Calculated properties

GGA-PBEsol predicts that NiAs-type BiPt (P63/mmc) has a mean density of states in a window of roughly ±0.2 eV centred on E$_F$ of 0.462 states/eV per atom.
Experimentally, InAs (F-43m) has a highest zone-centre phonon of 221.8 cm⁻¹ (polycrystal, 295 K, micro-Raman). r²SCAN predicts that rock-salt InAs (Fm-3m) (remark: without LO-TO splitting) has a maximum zone-center phonon frequency (no LO-TO splitting) of 114 cm-1.
MACE-MPA-0 (machine-learned potential) predicts that Sr2ZrSnO6 (P4/mmm) has an atomic volume of 14.3 A^3/atom.
HSEsol gives Hf$_2$TiSiO$_8$ (I-4m2) a calculated bandgap energy of 5.49 eV.
GGA-PBE gives intermetallic WCrFe$_4$ (P-3m1) a net magnetization of 0.39 μB/atom.
When SiO2 (P3221) is measured, the band gap is 9.0 eV (quartz, approximate). GGA-PBEsol predicts that alpha-quartz silicon dioxide has a calculated bandgap energy of 5.74 eV.
GGA-PBE gives Cd2SeS (Pmn21) (+0.5% biaxial strain in the (001) plane) a lattice constant a of 4.309 Å, a unit cell dimension b of 8.632 Å, a lattice constant c of 6.014 Å, a theoretical density of 4.986 g/cm3, a ⟨d$_{NN}$⟩ of 2.600 Å and a shortest center-to-vertex distance in the Se coordination polyhedron of 2.673 Å.
PBE+U predicts that cubic SrMn$_7$O$_{12}$ has a lattice constant a of 7.535 Å.
Experiment gives unstrained PbS (halite, Fm-3m) an electron mass of 0.16 m_e. GGA-PBE predicts that galena (PbS) (Fm-3m) (+0.8% uniaxial strain along [001]) has an average electron effective mass of 0.13 m₀.
When MnO2 (P42/mnm) is measured, the formation enthalpy is -520 kJ/mol (β, 298.15 K). GGA-PBEsol predicts that beta-manganese dioxide (remark: not the ground state) has a formation energy per atom of -1.64 eV/atom.
LDA gives In$_4$Al$_2$Sb$_2$PN$_3$ (Pm) (remark: doubtful) a mean density of states in a window of roughly ±0.4 eV centred on E$_F$ of 0.144 states/eV per atom.
RPBE+D3 predicts that rock-salt lithium fluoride (+1% biaxial strain parallel to (001), zero out-of-plane strain) has a ΔE vs. the undeformed cell of 0.050 meV/atom and an average in-plane stress (tensile positive) of 1.240 GPa.
rev-vdW-DF2 gives the zinc cadmium tin oxide ZnCd$_2$SnO$_5$ (P3m1) (lattice parameters set to ZnGe$_2$SnO$_5$ values) a calculated bandgap energy of 0.00 eV.
MACE-MPA-0 (machine-learned potential) gives the potassium bismuth tin oxide KBiSn$_2$O$_6$ (Pmm2) (remark: without LO-TO splitting) a maximum zone-center phonon frequency (no LO-TO splitting) of 701 cm-1.
GGA-PBE gives intermetallic CoAu$_2$InSn (P3m1) (remark: doubtful) a mean density of states in a window of roughly ±0.2 eV centred on E$_F$ of 0.889 states/eV per atom.
Experiment gives CuS (covellite, P63/mmc) a formation enthalpy of -53.1 kJ/mol (298.15 K). GGA-PBE gives CuS (copper monosulfide) (Fm-3m) a formation energy per atom of -0.08 eV/atom.